First-principles data

Formula & Space group & Method & Theoretical band gap [eV] & experiment \\
\hline
Ti$_{6}$PdMgS$_{12}$ & C2/m & HSE06 & 0.00 & - \\
C$_{19}$H$_{16}$O$_{3}$ & P-1 & r2SCAN+rVV10 & 1.71 & - \\
AuMn$_{4}$S$_{8}$ & F-43m & HSE06 & 0.00 & - \\
ScAuSr$_{2}$O$_{6}$ & Fm-3m & r2SCAN & 1.99 & - \\
CoMnS4 & P21/c & HSE06 & 0.36 & - \\
BiBaLiS$_{3}$ & P2$_{1}$/m & HSE06 & 2.48 & - \\
Mn$_{5}$Ta$_{4}$Hf & P4/mmm & r2SCAN & 0.00 & - \\
LaVN3 & P1 & HSE06 & 2.04 & - \\
AgTlLiBr$_{3}$ & P2$_{1}$/m & r2SCAN+rVV10 & 2.57 & - \\
Y$_{4}$GeSiTe$_{2}$ & P2/m & HSE06 & 0.00 & - \\
Ag$_{2}$Mo$_{3}$O$_{12}$Se & P2$_{1}$/c & HSE06 & 2.74 & - \\
Ru$_{2}$CaKO$_{8}$ & P-3m1 & HSE06 & 0.00 & - \\
Sr$_{2}$VB$_{2}$O$_{6}$ & R-3m & HSE06 & 2.99 & - \\
Ag$_{3}$LaF$_{12}$ & R-3c & HSE06 & 3.58 & - \\
CdCl2-type cobaltous chloride & - & HSE06 & 4.23 & optical gap 3.35 eV (single crystal, charge-transfer absorption edge) \\
HfBa$_{4}$O$_{6}$ & R-3c & HSE06 & 4.51 & - \\
MoV$_{2}$Te$_{5}$Se & Cm & HSE06 & 0.30 & - \\
Fr2NaScI6 & Fm-3m & HSE06 & 3.38 & - \\
ZrFeRu2C & P4/mmm & HSE06 & 0.00 & - \\
Li2FeScO4 & Imma & HSE06 & 3.07 & - \\
TlPtP$_{2}$O$_{8}$ & R-3 & HSE06 & 0.00 & - \\
TcFe$_{2}$Br$_{8}$ & C2/m & HSE06 & 1.68 & - \\
ScCuTlCl$_{6}$ & C2 & r2SCAN+U+rVV10 & 1.21 & - \\
franklinite (zinc iron oxide) & - & GW (G₀W₀@r2SCAN) & 2.38 & optical gap 1.91 eV \\